Computed values

With r²SCAN+rVV10, we obtain for CdAlBiTe [R3m] a highest mode slope of 7.2 cm-1/GPa, a highest mode Gruneisen parameter of 1.06, a least Gruneisen parameter of modes from 50 cm-1 of 0.9 and a bulk modulus of 44 GPa.
Calculations on perovskite CaMoO$_{3}$ with r²SCAN+U yield a highest mode slope of 4.6 cm-1/GPa, a highest mode Gruneisen parameter of 1.05, a least Gruneisen parameter of modes from 50 cm-1 of 0.34 and a bulk modulus of 177 GPa.
With r²SCAN, we obtain for NbCoP [Pnma] a highest mode slope of 2.6 cm-1/GPa, a highest mode Gruneisen parameter of 1.54, a least Gruneisen parameter of modes from 50 cm-1 of 1.1 and a bulk modulus of 246 GPa.
With r²SCAN, we obtain for Cs$_{3}$Ba$_{4}$(CO$_{3}$)$_{3}$F$_{5}$ [P6$_{3}$mc] a highest mode slope of 5.2 cm-1/GPa, a highest mode Gruneisen parameter of 0.15, a least Gruneisen parameter of modes from 50 cm-1 of -0.3 and a bulk modulus of 42 GPa.
With r²SCAN+rVV10, we obtain for SrP [P$\bar{6}$2m] a highest mode slope of 9.7 cm-1/GPa, a highest mode Gruneisen parameter of 1.12, a least Gruneisen parameter of modes from 50 cm-1 of 0.8 and a bulk modulus of 50 GPa.
Experiment gives Sr2SnO4 (I4/mmm) a bulk modulus of 122 GPa (powder, synchrotron XRD in a diamond anvil cell). With r²SCAN, we obtain for strontium orthostannate (Sr$_{2}$SnO$_{4}$) [Cmce] a highest mode slope of 10.6 cm-1/GPa, a highest mode Gruneisen parameter of 1.71, a least Gruneisen parameter of modes from 50 cm-1 of 0.2 and a bulk modulus of 124 GPa.
With r²SCAN, we obtain for TaCrP [Pnma] a highest mode slope of 3.0 cm-1/GPa, a highest mode Gruneisen parameter of 1.66, a least Gruneisen parameter of modes from 50 cm-1 of 1.24 and a bulk modulus of 232 GPa.
With r²SCAN+rVV10, we obtain for SrZn$_{2}$Sb$_{2}$ [P$\bar{3}$m1] a highest mode slope of 5.7 cm-1/GPa, a highest mode Gruneisen parameter of 1.64, a least Gruneisen parameter of modes from 50 cm-1 of 1.2 and a bulk modulus of 50 GPa.